Experimentally, Fe2O3 (α, R-3c) has a band gap of 2.2 eV (pure). r²SCAN+U predicts that Fe2O3 (Pnma) has a theoretical band gap E_g of 2.9 eV.
PBE+U predicts that CoMnF6 (C2) has a formation energy from the elements of -2.5 eV per atom.
r2SCAN meta-GGA gives BeB2 (Cmcm) a total magnetic moment per atom of 0.0 μ_B/atom.
r2SCAN meta-GGA gives K3Cu3AlF12 (R-3m) an average volume per atom of 13 Å³ per atom.
As measured, TlAg3S2 (Pbcn) has a volume of 21.01 Å³/atom (diffraction). HSE06 hybrid DFT predicts that TlAg3S2 (P-3m1) has an average volume per atom of 28 Å³ per atom.
HSE06 hybrid DFT predicts that Sr2ScReO6 (I4/m) has a theoretical band gap E_g of 0.3 eV.
r2SCAN meta-GGA gives Ba2Cr3CoAs4 (C2/m) an average volume per atom of 23 Å³ per atom.
r2SCAN meta-GGA gives SrCaAu2Ge2 (P-6m2) an average volume per atom of 23 Å³ per atom.
r2SCAN meta-GGA gives Ho6PtAu (Amm2) a volumetric mass density of 10.51 g cm⁻³, a formation energy ΔE_cp relative to the most competing phases of 52 meV atom⁻¹ and a total DOS at the Fermi energy of 0.90 per eV per atom.
r2SCAN meta-GGA predicts that Hf3VNi2Si4 (Cm) has a largest atomic magnetic moment of 1.28 μB, a net magnetization of 0.00 T, a spin polarization ratio at the Fermi energy (absolute value) of 0.0 % and a ferromagnetic stabilization energy relative to the lowest competing magnetic order of -24.6 meV per magnetic atom.
r2SCAN meta-GGA gives NaIrIn2 (Cmcm) an average volume per atom of 22 Å³ per atom.
r²SCANh predicts that La2AlO3N (Cmcm) (NM calculation) has a formation energy from the elements of -3.1 eV per atom.
HSE06 hybrid DFT predicts that CsYSe2 (P63/mmc) has a theoretical minimum direct energy gap of 3.49 eV.
r2SCAN meta-GGA predicts that AsCl5 (Pmmn) has a total magnetic moment per atom of 0.0 μ_B/atom.
r2SCAN meta-GGA gives Mn4SnSb3 (P63/mmc) a total magnetic moment per atom of 1.8 μ_B/atom.
r²SCAN+rVV10 gives Na3Ni10O20 (P-1) a bulk modulus K of 75 GPa.
r2SCAN meta-GGA predicts that LiPt2Zn (Fm-3m) has a total magnetic moment per atom of 0.0 μ_B/atom.
r²SCAN+U, with Eu²⁺ and U = 5 eV predicts that EuCl2 (Pnma) has an energy position of the first unoccupied 4f state from r²SCAN+U of 12.1 eV and a position of the highest occupied 4f level (r2SCAN+U) of 1.7 eV.
HSE06 hybrid DFT predicts that Li2SrCaH6 (P4/mmm) has a theoretical band gap E_g of 2.5 eV.
r²SCAN+U predicts that Cd4ZnFe2O7 (C2/m) has a volumetric mass density of 7.40 g cm⁻³ and a formation energy ΔE_cp relative to the most competing phases of 82 meV atom⁻¹.
an independent-particle absorption spectrum (r²SCAN, shifted to HSE06's gap) gives NaSbS2 (Pc) (gap: HSE06, wavelength: 589, thickness: 500) a theoretical absorption onset offset E_onset − E_g of 0.18 eV, a variation of the optical absorption onset with polarisation of 0.59 eV, an α(589 nm) of 14.06 per μm, a maximum theoretical power conversion efficiency (PCE) of a solar absorber layer 500 nm thick of 27.9 %, a n at 589 nm of 3.39 and a birefringence at a wavelength of 589 nm of 0.854.
In experiments on CrSBr (Pmmn), the ordered moment is 3.09 μB (orthorhombic FeOCl-type, for Cr, 1.8 K, neutron powder diffraction) and the saturation moment per atom is 0.9167 μB (orthorhombic layered van der Waals, single crystal, in a saturating field, magnetization). r2SCAN meta-GGA predicts that CrSBr (Pmmn) has a largest atomic magnetic moment of 2.79 μB, a net magnetization of 0.50 T and a ferromagnetic stabilization energy relative to the lowest competing magnetic order of 0.0 meV per magnetic atom.
DFT (PBE) gives Na5Hg3 (P63/mcm) a volumetric mass density of 5.11 g cm⁻³, a formation energy ΔE_cp relative to the most competing phases of 7 meV atom⁻¹, an E_coh per atom of 0.95 eV per atom and a total DOS at the Fermi energy of 0.40 per eV per atom.
r2SCAN meta-GGA gives Y2NiOs3 (P63/mmc) an average volume per atom of 17 Å³ per atom.